Calculated properties

With GGA-PBE, we obtain for YScN2 (R-3m) a net magnetic moment μ of 0.00 Bohr magnetons per atom. With r2SCAN meta-GGA, we obtain for orthorhombic MgO4Ti2 (Cmcm) a mean atomic volume of 9.8 Å^3/atom. With r2SCAN+U, we obtain for rhombohedral F6Mn3Zr (R-3m) a mean atomic volume of 30.0 Å^3/atom. With r2SCAN meta-GGA, we obtain for Ni9Sn (P-3m1) a density ρ of 9.43 g/cm3, a formation energy ΔEcp relative to the most competing phases of 54 meV per atom, an atomisation energy per atom of 4.51 eV per atom and an electronic density of states at the Fermi level N(EF) of 1.04 per eV per atom. Calculations on monoclinic B2Ni2Th (C2/c) (treated as non-magnetic) with r2SCAN meta-GGA yield a mean atomic volume of 12.8 Å^3/atom. Calculations on trigonal AlGdI (P-3m1) with r2SCAN+rVV10 yield a net magnetic moment μ of 2.45 Bohr magnetons per atom. With HSE06 hybrid DFT, we obtain for tetragonal O6ReSr2Ti (P4/mmm) a maximum magnetic moment on an individual atom of 1.23 μ_B, a magnetic polarization J of 0.00 T and an energy advantage of parallel spin alignment over the best alternative arrangement of -509 meV per magnetic atom. Calculations on hexagonal KNbSe2 (P63/mmc) with DD-r2SCANH with spin-orbit coupling yield a DD-r2SCANH minimum direct gap minus fundamental gap of 0.27 eV. With r2SCAN+rVV10, we obtain for tetragonal ordered RbI0.8Br0.2 (I4/m) a density ρ of 3.59 g/cm3, a formation energy ΔEcp relative to the most competing phases of 6 meV per atom and an atomisation energy per atom of 2.90 eV per atom. With an optimally tuned hybrid (PBE-based, with a spin-orbit correction), we obtain for RbAs (P212121) a calculated band gap indirectness (E_dir − Eg) from the optimally tuned hybrid of 0.00 eV. With r2SCAN meta-GGA, we obtain for KSbO3 (R-3) a density ρ of 4.51 g/cm3, a formation energy ΔEcp relative to the most competing phases of 6 meV per atom and an atomisation energy per atom of 4.16 eV per atom. Calculations on orthorhombic F3Mn (Cmcm) with r2SCAN+U yield a calculated Eg of 1.63 eV. With HSE06 hybrid DFT, we obtain for tetragonal H4K2Ni (I4/mmm) a calculated minimum vertical gap between the valence and conduction bands of 3.08 eV. Calculations on rhombohedral Mn2NiPtSb2 (R3m) with r2SCAN meta-GGA yield a net magnetic moment μ of 1.37 Bohr magnetons per atom. Calculations on cubic Li2PdSi (F-43m) with r2SCAN meta-GGA yield a net magnetic moment μ of 0.00 Bohr magnetons per atom. Calculations on orthorhombic F7LuTe (Cmme) with r2SCAN+D4 yield a density ρ of 5.67 g/cm3. Calculations on Na2PdBr5 (P-1) with r2SCAN+rVV10 yield a mean atomic volume of 27.8 Å^3/atom. With r2SCAN meta-GGA, we obtain for monoclinic Br7La8Ni4 (C2/m) (remark: the magnetic order is undecided) a net magnetic moment μ of 0.00 Bohr magnetons per atom. With r2SCAN meta-GGA, we obtain for orthorhombic Na2O4U (Cmmm) a bulk elastic modulus of 44 GPa. Calculations on hexagonal LaPPt (P63/mmc) with r2SCAN meta-GGA yield a net magnetic moment μ of 0.00 Bohr magnetons per atom. With r2SCAN meta-GGA, we obtain for orthorhombic CaNiO3 (Pnma) a mean atomic volume of 11.0 Å^3/atom. Calculations on tetragonal NaSbTe4Tl2 (I-42m) with r2SCAN+rVV10 yield a density ρ of 6.59 g/cm3, a formation energy ΔEcp relative to the most competing phases of 50 meV per atom and an atomisation energy per atom of 2.69 eV per atom. Calculations on triclinic ordered PIBr (P-1) with rev-vdW-DF2 yield a ΔHf of -0.16 eV per atom. Calculations on triclinic BrLaO4W (P-1) with r2SCAN meta-GGA yield a high-frequency dielectric constant ε∞ (r2SCAN) of 3.50. With r2SCAN meta-GGA, we obtain for orthorhombic LiMnO4Ti (Imma) a density ρ of 3.92 g/cm3, a formation energy ΔEcp relative to the most competing phases of 21 meV per atom and an atomisation energy per atom of 5.65 eV per atom. With r2SCAN meta-GGA, we obtain for tetragonal Bi2BrNdO4 (P4/mmm) a density ρ of 8.06 g/cm3 and a formation energy ΔEcp relative to the most competing phases of -75 meV per atom. With r2SCAN+U, we obtain for monoclinic F3Fe2O (C2/m) a net magnetic moment μ of 0.00 Bohr magnetons per atom. With r2SCAN meta-GGA, we obtain for cubic F3LiMn (Pm-3m) a calculated Eg of 3.94 eV. Calculations on orthorhombic CoFeNi (Imm2) with r2SCAN meta-GGA yield a net magnetic moment μ of 1.77 Bohr magnetons per atom. In experiments on Fe0.333Co0.333Ni0.333 (alloy, Fm-3m), the saturation moment per atom is 1.702 μB (5 K, SQUID magnetometry). With r2SCAN meta-GGA, we obtain for rhombohedral Co3Mg2Si (R-3m) a density ρ of 5.30 g/cm3, a formation energy ΔEcp relative to the most competing phases of -27 meV per atom, an atomisation energy per atom of 3.91 eV per atom and an electronic density of states at the Fermi level N(EF) of 0.56 per eV per atom. With GGA-PBE, we obtain for tetragonal LiNa8Te (P4/nmm) (treated as non-magnetic) a density ρ of 1.54 g/cm3, an atomisation energy per atom of 1.55 eV per atom and an electronic density of states at the Fermi level N(EF) of 0.35 per eV per atom. With r2SCAN+rVV10, we obtain for AlNTi2 MAX phase a density ρ of 4.37 g/cm3, a formation energy ΔEcp relative to the most competing phases of -40 meV per atom, an atomisation energy per atom of 5.92 eV per atom and an electronic density of states at the Fermi level N(EF) of 0.45 per eV per atom. Measurements on it find a density of 4.3 g/cm³ (hexagonal H phase, calculated from lattice parameters).